α-metaboric acid (H3B3O6): theory against experiment

Density. Calculations give 1.95 g/cm³ with r2SCAN+rVV10. Measurements give 1.78 g/cm³ (III, orthorhombic) and 1.784 g/cm³ (orthorhombic, single crystal).

Volume. Calculations give 9.31 Å³/atom with r2SCAN+rVV10. Experiment gives 10.17 Å³/atom (diffraction).

Formation energy. Calculations give -2.02 eV/atom with r2SCAN+rVV10. Experiment gives -788.76 kJ/mol for HBO2, or -2.0437 eV/atom (formation enthalpy, orthorhombic, 298 K), -790.86 kJ/mol for HBO2, or -2.0492 eV/atom (formation enthalpy, III, orthorhombic, 298 K, alternative value), -789 kJ/mol for HBO2, or -2.04 eV/atom (formation enthalpy, orthorhombic, HBO2-III, 298.15 K) and -797.5 kJ/mol for HBO2, or -2.066 eV/atom (formation enthalpy, III, orthorhombic, 298 K).